DFT-r2SCAN predicts that Zr2Se (010) (space group Pnnm, No. 58) has a work function of 3.5 eV.
DFT-r2SCAN gives SrAl2O4 (space group Pnma, No. 62) a volume of 10 Å³/atom. In experiments on SrAl2O4 (P21), the volume is 13.71 Å³/atom (diffraction).
DFT-r2SCAN gives SmRu2Si2 (space group Pnma, No. 62) a density of 8.13 g/cm³, an energy above competing phases of 85 meV/atom and a states at Fermi level of 0.41 per eV per atom.
DFT-r2SCAN gives RbAlTiO4 (space group Pna21) a volume of 17 Å³/atom.
DFT-r2SCAN gives HfTi2Hg2C2 (space group R-3m) a shear modulus of 61 GPa and a Young's modulus of 159 GPa.
DFT-r2SCAN gives Ni5Sb4O15 (space group P-3, No. 147) a shear modulus of 86 GPa and a Young's modulus of 221 GPa.
DFT-r2SCAN gives HfCoPt6 (space group Fm-3m, No. 225) (remark: the magnetic order is undecided) a net magnetic moment of 0.0 μB/atom.
DFT-r2SCAN predicts that Na2Ti6O11 (space group C2/m, No. 12) has a formation energy of -3.0 eV/atom.
DFT-r2SCAN predicts that Na3Ta7O19 (space group P63/m, No. 176) (no spin) has a volume of 12 Å³/atom.
DFT-r2SCAN gives pyrite-type SnO2 (space group Pa-3, No. 205) a formation energy of -1.8 eV/atom. Experimentally, SnO2 (rutile, P42/mnm) has a formation enthalpy of -138.8 kcal/mol.
DFT-r2SCAN predicts that BaCu2Al (space group R-3m, No. 166) has a bulk modulus of 54 GPa.
HSE06+D3 predicts that Zn4Ga7O4N7HF (space group Pmn21, No. 31) has a volume of 11 Å³/atom.
DFT-HSE06 gives Bi2ZnTiMoO9 (space group C2) a calculated least direct gap of 3.28 eV and a calculated band gap with spin-orbit coupling of 3.02 eV.
band alignment in G0W0 (on r2SCAN's bands) gives SrB2O4 (010) (space group P21/c, No. 14) an ionisation energy by G0W0 at the most stable face of 8.37 eV and an electron affinity by G0W0 at the most stable face of -1.25 eV.
DFT-r2SCAN predicts that Zr7N8 (space group Cmcm, No. 63) has a formation energy of -1.8 eV/atom.
DFT-r2SCAN predicts that AlF3 (space group P21/m) has a net magnetic moment of 0.0 μB/atom.
DFT-r2SCAN gives Mo3Ge2Si4 (131) (space group Fmmm, No. 69) a work function of 5.0 eV.
r2SCANh predicts that Cu3Ge2Nb2O12 (space group Pn-3, No. 201) has a calculated least direct gap of 2.99 eV, a calculated band gap with spin-orbit coupling of 2.99 eV, a density of 6.06 g/cm³ and an energy above competing phases of 29 meV/atom.
DFT-HSE06 gives Rh2SnTe (space group P21/c) a calculated band gap of 0.0 eV.
DD-r2SCANH with spin-orbit coupling predicts that Pb2O3 (space group R-3) has a calculated band gap of 3.1 eV.
DFT-r2SCAN predicts that CuV2O6 (100) (space group Cmmm, No. 65) has a surface energy of 0.4 J/m2.
DFT-r2SCAN gives the point defect Vac(O)^0 in Ag6Ga7O14 (space group R-3, No. 148) a change of the net moment by a vacancy of 0.00 μB.
r2SCAN+rVV10 gives Al2SnTe4 (space group I422, No. 97) a formation energy of -0.4 eV/atom.
DFT-r2SCAN predicts that Sr23O22(O2)2 (space group P4mm, No. 99) has a density of 4.76 g/cm³, an energy above competing phases of 41 meV/atom and a cohesive energy of 5.12 eV/atom.
DFT-r2SCAN gives Na3Sc8Zr3S16 (space group R3m) a formation energy of -2.0 eV/atom.
r2SCAN+rVV10 gives Hg3As4O12I2 (space group C2/m, No. 12) a density of 6.74 g/cm³, an energy above competing phases of 17 meV/atom and a cohesive energy of 3.49 eV/atom.
DFT-r2SCAN gives Sc8C4N (space group R-3m, No. 166) a shear modulus of 73 GPa and a Young's modulus of 179 GPa.
DFT-r2SCAN gives Zn3BeSe4 (331) (space group P-43m, No. 215) a surface energy of 0.6 J/m2.
DFT-r2SCAN gives BaSnO3 (space group P63/mmc) a formation energy of -2.4 eV/atom.
DFT-r2SCAN gives Zr4Fe7Si (space group P-3m1) a shear modulus of 90 GPa and a Young's modulus of 223 GPa.
DFT-r2SCAN gives LiBaCuTe2 (012) (space group Fddd, No. 70) a surface energy of 0.3 J/m2.
DFT-r2SCAN predicts that Ba2Ca13Pt6In3 (space group C2/m) has a volume of 29 Å³/atom.